r2SCAN+rVV10 run on KGeTaS₅ (space group P1, no. 1) finished: cell volume per atom = 24 Å³ per atom
r²SCAN run on Bi₂HgSnF₅ (space group P-1, no. 2) finished: cell volume per atom = 20 Å³ per atom
r2SCAN+rVV10 run on K₂LiBAs₂ (space group Pmmn, no. 59) finished: cell volume per atom = 23 Å³ per atom
r²SCAN run on MgZr (space group P4/mmm, no. 123) finished: cell volume per atom = 22 Å³ per atom
r²SCAN run on SrIrSi₃ (space group I4mm, no. 107) finished: cell volume per atom = 18 Å³ per atom
r2SCAN+rVV10 run on MgIn2S4 (space group P-3m1) finished: cell volume per atom = 24 Å³ per atom; vs observed: MgIn2S4 (Fd-3m): volume = 21.80 Å³/atom (diffraction)
r²SCAN run on NaBa₂Au₃ (space group Cmmm, no. 65) finished: cell volume per atom = 29 Å³ per atom
r2SCAN+rVV10 run on Rb₂AuSb (space group Cmcm, no. 63) finished: cell volume per atom = 37 Å³ per atom
r2SCAN+rVV10 run on RhIrI₄Cl₂ (space group C2, no. 5) finished: cell volume per atom = 30 Å³ per atom
r2SCAN+rVV10 run on Tl₂TeSe₂ (space group Imm2, no. 44) finished: cell volume per atom = 30 Å³ per atom
r²SCAN run on Li₂SnGe₂ (space group P4/mbm, no. 127) finished: cell volume per atom = 18 Å³ per atom
r2SCAN+U run on Li₉Cr₂F₁₅ (space group P-3, no. 147) finished: cell volume per atom = 9 Å³ per atom
r2SCAN+rVV10 run on NiAs-type MgTe (space group P6₃/mmc, no. 194) finished: cell volume per atom = 26 Å³ per atom; vs observed: MgTe (P63mc): volume = 33.00 Å³/atom (diffraction)
HSE06+D3 run on ordered Hf₀.₅Zr₀.₅S₃ (space group Pm, no. 6) finished: cell volume per atom = 20 Å³ per atom
r²SCAN run on LiY₂TcH₆ (space group Fm-3m, no. 225) finished: cell volume per atom = 10 Å³ per atom
r²SCAN run on CeSbN (space group P4/nmm, no. 129) finished: cell volume per atom = 22 Å³ per atom